DFT results

HISS run on Rb2CaBr4 [C2/m], (110) surface, 8.2 Å film finished: ionization potential (IP) = 7.63 eV
TASK run on TiSn₄S₅Se₅, S_Se⁰ (site 5 of 5) in a sheet, supercell of 30 atoms (remark: doubtful) finished: ionization potential (IP) = 6.50 eV
r²SCAN run on Mn2FeInN [P4/mmm], neutral Fe-on-In antisite, 30-atom cell finished: average nearest-neighbor outward relaxation at the defect site = -0.076 angstrom, max. displacement of host atoms = 0.119 angstrom
r²SCAN run on In5Ga3P4As4 [P3m1], Sn substituting for In (site 3 of 5), 1 in 15 (remark: doubtful) finished: substitution energy E_sub = 1.19 eV
BEEF-vdW run on CrGeO₄ [I4₁md] finished: near-Fermi-level density of states (DOS, window half-width ≈ 0.4 eV) = 0.203 states/eV per atom, spin polarisation near the Fermi level = 99.70 %, maximum atom-resolved spin moment = 2.055 Bohr magnetons
GGA-PBEsol run on ordered GeS₀.₅Se₀.₅ [P3m1] finished: a = 3.840 angstrom, cell parameter along the c axis = 19.35 angstrom
r²SCAN run on Ti₃GaC [C2/m], (110)-oriented surface, 5.9 Å slab finished: vacuum work function = 3.13 eV
HSE run on CoAsP [P2₁/c] finished: cell volume per atom = 13.7 Å^3/atom
r²SCAN+SOC run on Ba₂IrPtGe [P4/nmm], V_Pt⁰, supercell of 30 atoms finished: near-Fermi-level density of states (DOS, window half-width ≈ 0.4 eV) = 0.443 states/eV per atom
r²SCAN run on Al8C3N4 [R-3m], Sb substituting for Al (next to 3 C), 1 in 24 finished: near-Fermi-level density of states (DOS, window half-width ≈ 0.4 eV) = 0.103 states/eV per atom
BEEF-vdW run on HfAs [Cmcm], (001)-oriented surface, 10.9 Å slab finished: near-Fermi-level density of states (DOS, window half-width ≈ 0.2 eV) = 0.555 states/eV per atom
r²SCAN+SOC run on Ba₂Au₆Ge₃ [P6̄2m], (101̄0)-oriented surface, 13.6 Å slab finished: vacuum work function = 3.14 eV
r²SCAN run on LaYO₃ [Imma] finished: a = 6.006 angstrom, unit-cell parameter b = 8.672 angstrom, cell parameter along the c axis = 5.936 angstrom
PET-OMat-S (machine-learned potential) run on Mg₃Y₃PtPd₂ [P6̄2m] finished: E_f = -0.78 eV/atom
GGA-PBEsol run on Co₂Ge [Pnma] finished: mass density = 9.517 g cm⁻³, average distance from each atom to its closest neighbor = 2.342 angstrom, a = 4.949 angstrom, unit-cell parameter b = 3.769 angstrom, cell parameter along the c axis = 7.129 angstrom, mean Ge–neighbor distance (10 nearest neighbors) = 2.439 angstrom [measured: a = 5.02, b = 3.82, c = 7.26 Å (orthorhombic Co2Si-type, XRD, on the paper's own axes); Co2Ge (hexagonal, P63/mmc): density 8.91 g/cm³ (theoretical)]
DFT-LDA run on Nb₂MoSe₂Te₄ [P3m1], Bi_Te (site 3 of 4), substitution level 1/16 (remark: doubtful: the cells may differ in a second way, such as a distortion that only some of them made, so their differences needn't come from the stated change) finished: near-Fermi-level density of states (DOS, window half-width ≈ 0.4 eV) = 0.624 states/eV per atom
r²SCAN+D3(BJ)-ATM run on Au₂Sn₃ [R3̄c], Pt_Au, substitution level 1/12 finished: near-Fermi-level density of states (DOS, window half-width ≈ 0.4 eV) = 0.414 states/eV per atom
GAM run on Sr₃AgIn [Cmcm], (001)-oriented surface, 5.6 Å slab finished: computed electronic band gap = 0.00 eV
DD-r²SCANH run on α-ZrNI [Pmmn] finished: computed electronic band gap = 2.60 eV
DFT-LDA run on TiSnS₃Se, V_S⁰ (site 4 of 6) in a sheet, supercell of 36 atoms (remark: doubtful) finished: computed maximum bandgap in the neighbourhood of the Fermi energy = 0.533 eV
r²SCAN run on CuHg₂GaTeS₃ [Cm] finished: cell volume per atom = 24.2 Å^3/atom
SevenNet-l3i5 (machine-learned potential) run on TaCo₄Al₃ [I4/mmm], Zn_Al (site 2 of 2), substitution level 1/12 finished: substitution energy E_sub = 1.05 eV
LDA+U run on ilmenite-type NiTiO₃, (112̄0)-oriented surface, 10.0 Å slab (remark: not the ground state) finished: ionization potential (IP) = 6.82 eV
BEEF-vdW run on SrZrPdTe₃ [P2₁/m] (remark: doubtful: it includes the strain energy of another functional's geometry) finished: E_f = -1.06 eV/atom